Measurements on CrCoPt2 (P4/mmm) find a = 3.819, c = 3.746 Å (diffraction). CrCoPt2 [P4/mmm] was studied in r2SCAN meta-GGA (remark: doubtful), where its unit-cell edge length a equals 3.910 Å and its c-axis lattice parameter equals 3.675 Å. Within r2SCAN meta-GGA, C1 Ge1 [#136] is found to have a unit-cell edge length a of 5.572 Å, a c-axis lattice parameter of 3.221 Å, a calculated density of 5.622 g/cm³, an average nearest-neighbour interatomic distance of 1.951 Å and a mean nearest-neighbour (NN) distance of germanium for a coordination number of 4 of 1.979 Å. Within r2SCAN meta-GGA, Fe3N2 [I4/mmm] (remark: not the ground state) is found to have a unit-cell edge length a of 2.910 Å. Within r2SCAN meta-GGA, Hf1 P2 Sc1 [#12] is found to have a unit-cell edge length a of 6.436 Å, a b of 3.714 Å, a c-axis lattice parameter of 6.470 Å, a calculated density of 6.497 g/cm³, an average nearest-neighbour interatomic distance of 2.627 Å and a mean nearest-neighbour (NN) distance of hafnium for a coordination number of 6 of 2.623 Å. Within r2SCAN meta-GGA, Be3 Cd3 Se4 Te2 [#156] is found to have a unit-cell edge length a of 4.082 Å, a c-axis lattice parameter of 20.52 Å, a calculated density of 5.244 g/cm³ and an average nearest-neighbour interatomic distance of 2.410 Å. As measured, Ca2SiO4 (I4/mmm) has a = 3.564, c = 11.66 Å (α_HP). As measured, Ca2SiO4 (β, P21/c) has a density of 3.27 g/cm³ (298 K). K2NiF4-type Ca2SiO4 [I4/mmm] was studied in r2SCAN meta-GGA, where its unit-cell edge length a equals 3.566 Å, its c-axis lattice parameter equals 11.64 Å, its calculated density equals 3.864 g/cm³, its average nearest-neighbour interatomic distance equals 1.941 Å, its smallest first-neighbour distance of oxygen equals 1.783 Å and its distance from oxygen to the furthest atom in its first coordination sphere equals 1.808 Å. ordered Mo$_{1.5}$W$_{0.5}$N [#25] (+1% uniaxial strain parallel to [001]) was studied in r2SCAN meta-GGA, where its unit-cell edge length a equals 2.865 Å, its b equals 4.184 Å, its c-axis lattice parameter equals 6.024 Å, its calculated density equals 11.49 g/cm³, its average nearest-neighbour interatomic distance equals 2.118 Å and its smallest first-neighbour distance of nitrogen equals 2.108 Å. Pt1 Rh1 Ta1 Zn1 [#119] was studied in r2SCAN meta-GGA, where its unit-cell edge length a equals 3.983 Å, its c-axis lattice parameter equals 7.482 Å, its calculated density equals 15.23 g/cm³ and its average nearest-neighbour interatomic distance equals 2.732 Å. In1 S1 Sc1 Se1 [#160] was studied in DFT (PBEsol), where its unit-cell edge length a equals 3.751 Å, its c-axis lattice parameter equals 22.61 Å, its calculated density equals 4.898 g/cm³ and its average nearest-neighbour interatomic distance equals 2.730 Å. In the lab, unstrained Be1 S1 (cubic, F-43m) shows a density of 2.36 g/cm³ (298 K). Within HSE06+D3, Be1 S1 [#164] (under biaxial strain of -2% in the (0001) plane) is found to have a unit-cell edge length a of 3.374 Å, a c-axis lattice parameter of 6.172 Å, a calculated density of 2.241 g/cm³, an average nearest-neighbour interatomic distance of 2.047 Å, a smallest first-neighbour distance of beryllium of 2.047 Å and a distance from beryllium to the furthest atom in its first coordination sphere of 2.186 Å. Within r2SCAN meta-GGA, Sc2 Se1 [#164] is found to have a unit-cell edge length a of 3.639 Å, a c-axis lattice parameter of 5.961 Å, a calculated density of 4.103 g/cm³ and an average nearest-neighbour interatomic distance of 2.696 Å. Within r2SCAN meta-GGA, Ge1 Si2 [#119] (under biaxial strain of -1% in the (001) plane) is found to have a unit-cell edge length a of 3.857 Å, a c-axis lattice parameter of 16.63 Å, a calculated density of 3.458 g/cm³, an average nearest-neighbour interatomic distance of 2.369 Å, a smallest first-neighbour distance of germanium of 2.383 Å and a distance from germanium to the furthest atom in its first coordination sphere of 2.387 Å. Within r²SCAN+rVV10, ordered MoSe$_{1.25}$Te$_{0.75}$ [#156] is found to have a unit-cell edge length a of 3.390 Å, a c-axis lattice parameter of 27.02 Å, a calculated density of 7.172 g/cm³ and an average nearest-neighbour interatomic distance of 2.595 Å. Mo1 O6 Zn3 [#146] was studied in r2SCAN meta-GGA, where its unit-cell edge length a equals 5.183 Å, its c-axis lattice parameter equals 13.90 Å, its calculated density equals 5.978 g/cm³, its average nearest-neighbour interatomic distance equals 1.895 Å, its smallest first-neighbour distance of molybdenum equals 1.813 Å and its distance from molybdenum to the furthest atom in its first coordination sphere equals 1.813 Å. Experimentally, Co1 Si1 (FeSi type, P213) has a density of 6.506 g/cm³. Within r2SCAN meta-GGA, Co1 Si1 [#62] is found to have a unit-cell edge length a of 5.251 Å, a b of 2.892 Å, a c-axis lattice parameter of 5.980 Å, a calculated density of 6.366 g/cm³ and an average nearest-neighbour interatomic distance of 2.265 Å. Within r²SCAN+rVV10, S1 Se1 Te2 Zr2 [#156] (under biaxial strain of -1% in the (0001) plane) is found to have a unit-cell edge length a of 3.823 Å, a c-axis lattice parameter of 12.93 Å, a calculated density of 5.565 g/cm³, an average nearest-neighbour interatomic distance of 2.712 Å, a smallest first-neighbour distance of tellurium of 2.902 Å and a distance from tellurium to the furthest atom in its first coordination sphere of 2.913 Å.